## LiTlTiF6 [P312], +1.5% biaxial strain in the (0001) plane
rSCAN results
computed band gap: 4.05 eV

## Cu1 In1 Ni1 Pd1 [#47]
HSE06 results
computed band gap: 0.00 eV

## Pt7Pd [Fm-3m]
HSEsol results
computed band gap: 0.00 eV

## Ga2 Pt4 Sc1 Ta1 [#187], P = 3 GPa
HSE12s+SOC results
computed band gap: 0.00 eV

## Bi1 Cu2 Sc1 Se4 [#38]
HSE06 results
computed band gap: 1.01 eV

## Al8 Ni3 Rh3 Ru2 [#123]
SCAN results
computed band gap: 0.00 eV

## Al4 Co5 Rh1 Ti1 W1 [#47]
r2SCAN results
computed band gap: 0.00 eV

## Ag1 Au1 In2 Ni1 [#156], under uniaxial strain of -3% in the [11-20] direction
WC results
computed band gap: 0.00 eV

## NbPt4S6Se4 [P3m1], +2.4% uniaxial strain along [11-20]
PBEsol results
computed band gap: 0.00 eV

## O12 Pb1 Sn1 Sr8 [#148], under uniaxial strain of +1% in the [11-20] direction
PBEsol results
computed band gap: 2.42 eV

## Ca2 Cd1 O3 [#164], lattice fixed to that of Ca2MgO3
evGW0@r²SCAN results
computed band gap: 4.94 eV

## K2LiAgPbO4 [Cm]
HSE06 results
computed band gap: 1.52 eV

## ZrPt2S4Se2 [P3m1]
rev-vdW-DF2 results
remark: doubtful: the gap is so narrow that the bands may be crossed or inverted
computed band gap: 0.09 eV

## Ag1 Bi1 Ca1 [#186], P = 6 GPa
r²SCANh results
remark: doubtful
computed band gap: 0.45 eV

## cubic perovskite CaNbO3 [Pm-3m]
HSE06 results
computed band gap: 0.00 eV

## Ga1 In1 S3 [#36], uniaxially strained by +1% along [001], zero transverse strain
rev-vdW-DF2 results
computed band gap: 1.46 eV
experiment: unstrained Ga1 In1 S3 (P61): band gap 2.73 eV (imaging spectroscopic ellipsometry)